At the PET-OMat-S (machine-learned potential) level, RbMgAs (P4/nmm, #129) shows a volume of 29.6 Å³ per atom.

At the r2SCAN meta-GGA level, Rh3Al (P63/mmc) shows a resistivity from phonons at 300 K (in the basal plane) of 30.93 μΩ cm, a resistivity from phonons at 300 K (along c) of 29.48 μΩ cm, an electron-phonon coupling constant λ of 0.385 and an electrons' mean free path at 300 K of 4.976 nm.

According to DFT (PBEsol), B20 cobalt monosilicide (+2.4% uniaxial strain along [110], other dimensions held) (remark: without LO-TO splitting) has a top optical phonon of 427 cm⁻¹. Experimentally, unstrained CoSi (P213) has a highest zone-centre phonon of 420 cm⁻¹ (single crystal, infrared reflectivity).

At the r2SCAN+D3(BJ)-ATM level, CdVO3 (Cmcm, #63) shows a net moment of 0.20 μB per atom. In experiments on CdVO3 (Pnma), the net moment is 0.2 μB/atom (roughly, at 2 K, by SQUID magnetometry, on a polycrystal).

At the r2SCAN+D3(BJ) level, ScBiSb2Se2Te4 (Pm, #6) (+1.5% biaxial strain in the (010) plane) shows a lowest optical phonon at the zone centre (negative if imaginary) of 37.85 cm⁻¹.

At the DFT (PBEsol) level, KBiF4 (P4/mmm, #123) shows an energy of formation of -2.63 eV per atom.

At the HSE06 hybrid DFT level, antiperovskite Mn3SnN (Pm-3m) shows a calculated band gap of 0.00 eV.

According to r2SCAN meta-GGA, calcium zinc oxysulfide (P6_3mc, #186) has a calculated band gap of 3.39 eV. Experiment gives it a band gap of 3.7 eV (hexagonal).